{"formula": "Bi4Ta2O11", "sg": "P-1", "xc": "HSE", "high-frequency dielectric constant": 5.20, "min. optical phonon freq. (Γ point) [cm⁻¹]": 43, "highest Γ-point phonon frequency including LO–TO splitting [cm⁻¹]": 917}
{"formula": "(001) double perovskite IrMgCa2O6 surface", "xc": "r²SCAN", "remark": "may be polar", "surface formation energy [J/m2]": 1.44}
{"formula": "Rb2TeSe4", "sg": "C2/m", "xc": "r2SCAN+rVV10", "ΔH_f [eV/atom]": -0.75}
{"formula": "Al2CS", "sg": "I-42d", "xc": "r2SCAN+rVV10", "net magnetization [μB/atom]": 0.00}
{"formula": "scheelite-type MoCaO4", "xc": "r2SCAN+rVV10", "ρ [g/cm3]": 4.34, "energy above the convex hull of competing phases [meV atom⁻¹]": -207, "cohesive energy per atom [eV/atom]": 6.06, "experimental value": "density 4.35 g/cm³"}
{"formula": "V3Cr2B6", "sg": "Cmmm", "xc": "r2SCAN with the coupling to phonons", "electronic heat capacity coefficient γ_el (r2SCAN functional) [mJ/(mol K²)]": 17.55}
{"formula": "GaSiO3", "sg": "P-31m", "xc": "r2SCAN, quasi-harmonic to first order", "Grüneisen γ (300 K, r²SCAN)": 0.67, "r2SCAN thermal pressure coefficient at room temperature [MPa/K]": 1.55}
{"formula": "Ta2Sr4O9", "sg": "P-3c1", "xc": "r2SCANh", "ΔH_f [eV/atom]": -3.24}
{"formula": "Sc3SiTe2", "sg": "R-3m", "xc": "r2SCAN, with independent particles", "thin-film extinction coefficient (k) at λ = 365 nm": 1.65, "index of refraction of the film at 365 nm": 2.78}
{"formula": "TiZrC", "sg": "Imma", "xc": "r²SCAN", "principal plasma energy ratio ħω_p,mid/ħω_p,max": 0.88, "flat-surface solar absorptance [%]": 47, "visible light transmission (VLT) at 10 nm film thickness [%]": 38, "plasmonic figure of merit −ε′/ε″ at 633 nm": 0.14, "reflectance at 633 nm [%]": 51, "difference in reflectivity between polarization directions at a wavelength of 633 nm [points]": 5}
{"formula": "Sc4Sr3O9", "sg": "R3", "xc": "G0W0 from r2SCAN", "hole complexity factor (G0W0)": 0.9, "single-shot GW effective mass of holes in the lightest direction [mₑ]": 4.67, "hole mass m_h at the G_0W_0 level (max. over directions) [mₑ]": 13.31, "assured hole complexity factor (G0W0)": 0.9, "assured DOS mass m_d* for holes from G₀W₀ [mₑ]": 3.92}
{"formula": "(100) Mn2LuO5 surface", "sg": "Pbam", "xc": "r²SCAN", "surface formation energy [J/m2]": 1.20}
{"formula": "K6PbSe4", "sg": "P63mc", "xc": "r²SCAN", "modulus of elasticity in shear [GPa]": 5, "modulus of elasticity [GPa]": 14}
{"formula": "(10-1) Sr2GeS4 surface", "sg": "P21/m", "xc": "r²SCAN", "ionization potential [eV]": 4.58}
{"formula": "NiFe3P2", "sg": "Pmm2", "xc": "r²SCAN", "average volume per atom [A^3/atom]": 11.1}
{"formula": "WC-type VN", "xc": "isotropic Eliashberg theory in r2SCAN", "isotropic Eliashberg T_c [K]": 0.0, "experimental value": "VN (NaCl structure, Fm-3m): superconducting temperature 8.5 K (approximate)"}
{"formula": "HfZrO4", "sg": "P21/c", "case": "(001) surface", "xc": "r2SCAN+rVV10", "surface formation energy [J/m2]": 1.74}
{"formula": "MgZnTeSe", "sg": "R3m", "xc": "r²SCAN", "ρ [g/cm3]": 4.45, "energy above the convex hull of competing phases [meV atom⁻¹]": 27, "cohesive energy per atom [eV/atom]": 2.99}
{"formula": "CuZrSi2", "sg": "P4/nmm", "case": "spin-orbit: if heavy", "xc": "phonons alone in r2SCAN, at 300 K", "phonon contribution to the electrical resistivity at room temperature at the r2SCAN level, with any spin-orbit coupling (SOC) correction included [μΩ·cm]": 22.78, "electron MFP at room temperature (r²SCAN, incl. SOC correction if any) [nm]": 7.8}
{"formula": "MoK2O4", "sg": "C2/m", "xc": "perturbation theory (r2SCAN)", "high-frequency dielectric constant ε_∞ used in the AMSET calculation": 2.6}
{"formula": "chalcopyrite ZnSiAs2", "sg": "I-42d", "xc": "HSE", "calculated band gap [eV]": 1.74, "experimental value": "band gap 1.7 eV"}
{"formula": "(010) Cs3GeTe3 surface", "sg": "C2/c", "xc": "r²SCAN", "surface formation energy [J/m2]": 0.19}
{"formula": "Y6As5S", "sg": "C2/m", "xc": "r²SCAN", "net magnetization [μB/atom]": 0.00}
{"formula": "Cu2InAlS4", "sg": "I-4", "xc": "an optimally tuned hybrid with spin-orbit coupling", "calculated band gap [eV]": 2.31}